Computed values

r2SCAN gives ZrAl2B28 (P1) a B–B nearest-neighbor distance of 1.71 Å, a minimum aluminum–boron bond distance d_min of 2.02 Å and a minimum zirconium–boron bond distance d_min of 2.48 Å.
HSE06 gives C6H6AsBrO3 (P21/c) a calculated band gap of 5.0 eV.
r2SCAN+rVV10 predicts that Ba3GaSb3 (Pnma) has a Ba 5p orbital occupancy per atom of 6.0, an occupied Ba 5p band center relative to the valence band maximum of -13.50 eV, a Ga 4s orbital occupancy per atom of 1.2, an occupied Ga 4s band center relative to the valence band maximum of -6.71 eV, a Ga 4p orbital occupancy per atom of 2.2 and a Sb 5s orbital occupancy per atom of 1.7.
r2SCAN+U predicts that mullite-type SmMn2O5 has an elastic modulus c44 of 97.4 GPa, an elastic modulus c55 of 79.4 GPa and an elastic modulus c66 of 78.1 GPa.
r2SCAN+U predicts that Ta3W(PO4)6 (R3) has a CBM effective mass of 6.10 m_0.
r2SCAN+rVV10 predicts that K3CeBi2Se6 (C2/m) has an electric field gradient V_zz at Bi of -2.51 ×10²¹ V/m², an EFG asymmetry (Bi) of 0.02, an unsigned quadrupole coupling constant (QCC) of Bi of 25.7 MHz and a Bi NQR frequency ν_NQR (highest line) of 4.28 MHz.
r2SCAN+rVV10 predicts that Ba3AuN (P21/m) has a Ba 5d contribution to N(E_F) in states per eV per Ba atom of 0.51, an Au 5d contribution to N(E_F) in states per eV per Au atom of 0.018 and a N 2p contribution to N(E_F) in states per eV per N atom of 0.16.
r2SCAN predicts that Ca3Au4Zn4 (Immm) has a hyperbolic bandwidth of 0.00 eV and a mean imaginary part of the interband dielectric function from 800 to 2500 nm of 42.
r2SCAN+rVV10 gives C12H10ClIN2 (P-1) a bulk elastic modulus of 13 GPa.
r2SCAN gives alpha-Y2Si2O7 (P-1) a ∂E_g/∂p of 29.5 meV/GPa, a calculated V(dE_g/dV) of -3.98 eV, a calculated change in the smallest direct energy gap per unit volumetric strain of -4.45 eV and a hydrostatic bulk modulus of 135 GPa. In the lab, Y2Si2O7 (γ, P21/c) shows a bulk modulus of 112 GPa (ceramic).
r2SCAN gives ordered Ba0.25Sr0.75Ag (Im-3m) a CIELAB lightness of 68, a CIELAB red-green coordinate a* of 0.00, a b* of -14 and a CIELAB chroma C* of 14.
r2SCAN gives W2O3(PO4)2 (Pnma) a bulk elastic modulus of 48 GPa.
r2SCAN+rVV10 shifted to the HSE06 gap predicts that KPb2NpBr8 (P2/m) has a RI (long-wavelength limit) of 1.93, a high-frequency dielectric constant ε_∞ of 3.73, a RI at 589 nm of 2.00, a long-wavelength birefringence of 0.049, a 589 nm birefringence of 0.062 and a V-number of 19.
r2SCAN predicts that K3B3O4(OH)4·2H2O (Cmc21) has a mean atomic volume of 10 Å³/atom. Experiment gives it a volume of 10.34 Å³/atom (296 K, diffraction).
r2SCAN predicts that CoNi (C2) has a saturation magnetization of 1.41 T and a spin polarisation P(E_F) of -71 %. In the lab, Co0.5Ni0.5 (alloy, Fm-3m) shows a saturation moment per atom of 1.14 μB.
r2SCAN+U gives Cs2NpO2Br4 (C2/m) a magnetic moment per atom of 0.1 Bohr magnetons per atom.
r2SCAN gives Ba2RhAu (Amm2) a D(E_F) of 0.22 per eV per atom.
r2SCAN predicts that La2Rh4PdAs3 (P-4m2) has a CIELAB lightness of 75, a CIELAB red-green coordinate a* of 2, a b* of 3 and a CIELAB chroma C* of 4.
r2SCAN predicts that SrTiGeO5 (P21/c) has an electron density-of-states effective mass of 1.6 m_0, a CB effective density of states at room temperature of 5.1e+19 cm⁻³, an energy distance from the lowest conduction band to the next of 0.12 eV, an effective mass of a hole (m*_h) of 3.4 m_0, an effective hole mass for density of states calculations of 7.0 m_0 and a hole effective density of states (Nv) at room temperature of 4.7e+20 cm⁻³.
r2SCAN predicts that AuIn7 (Fm-3m) has an elastic modulus c11 of 52.4 GPa, an elastic modulus c12 of 44.1 GPa and an elastic modulus c44 of 4.7 GPa.
r2SCAN predicts that Y3InO (C2/c) has a ΔH_f of -1.5 eV per atom.
r2SCAN predicts that BiPdS (P213) has a mean Bader atomic volume of bismuth of 23.9 Å^3, a mean Bader atomic volume of palladium of 18.3 Å^3 and a mean Bader atomic volume of sulfur of 21.7 Å^3.
r2SCAN predicts that Y2Pd3CuAl4 (P-4m2) has a minimum palladium–aluminum bond distance d_min of 2.44 Å, a minimum copper–aluminum bond distance d_min of 2.46 Å and a minimum yttrium–aluminum bond distance d_min of 3.24 Å.
r2SCAN+rVV10 predicts that BaSeF (C2/m) has an elastic modulus c44 of 22.6 GPa, an elastic modulus c55 of 32.4 GPa, an elastic modulus c66 of 25.2 GPa, an elastic modulus c15 of -0.1 GPa, an elastic modulus c25 of -3.5 GPa and an elastic modulus c35 of -0.4 GPa.